[WC] TiNb2Ru3 [P4/mmm]: electronic density of states near the Fermi level (within about 0.2 eV) = 0.983 states/eV per atom
[HSE06+D3(BJ)] As1 Bi1 Se3 [R3m], 1 GPa: computed bandgap = 0.5 eV
[PBEsol] barium scandium oxide Ba₃Sc₄O₉ [R-3m] (remark: doubtful): effective mass of electrons = 1.64 m_0
[HSE06] half-Heusler MgPtSb [F-43m], +0.5% biaxial strain parallel to (110): wavenumber of the lowest-lying optical phonon at the Brillouin zone centre (negative if imaginary) = 134.8 cm^-1
[HSE06] RhPtAl₂ intermetallic [Pmmm]: atomic volume = 14 A^3/atom
[PET-OMAD-S (machine-learned potential)] Rb2LiIrI5Br [Cm]: formation energy per atom = -1.0 eV atom⁻¹
[BLYP] CoAuNi intermetallic [I4mm]: atomic volume = 14 A^3/atom
[HSE06+BSE] 10H-SiC [P3m1], +1% biaxial strain in the (10-10) plane, other dimensions held: index of refraction n at a wavelength of 589 nm accounting for electron-hole attraction = 2.656 [expt.: unstrained SiC (6H, P63mc): refractive index 2.77]
[r²SCAN] LaPtSn intermetallic [P-6m2], -2.4% biaxial strain parallel to (11-20): a = 4.645 Å, cell parameter along the c axis = 3.847 Å, volumetric mass density = 10.20 g cm⁻³, mean distance to the closest neighbouring atom = 2.861 Å, minimum distance from Pt to its nearest neighbors = 2.712 Å, maximum distance from Pt to its first-shell neighbors = 2.721 Å
[r²SCAN] Ag₅Al intermetallic [P4/mmm], -1.5% uniaxial strain parallel to [100] (remark: without LO-TO splitting): maximum zone-center phonon frequency (no LO-TO splitting) = 245 cm^-1
[HSE06] scandium tantalum oxide ScTaO₄ [C2/m]: wavenumber of the lowest-lying optical phonon at the Brillouin zone centre (negative if imaginary) = 73.10 cm^-1
[HSE12s] VPd₂ intermetallic [Immm]: atomic volume = 14 A^3/atom [expt.: volume 14.18 Å³/atom (diffraction)]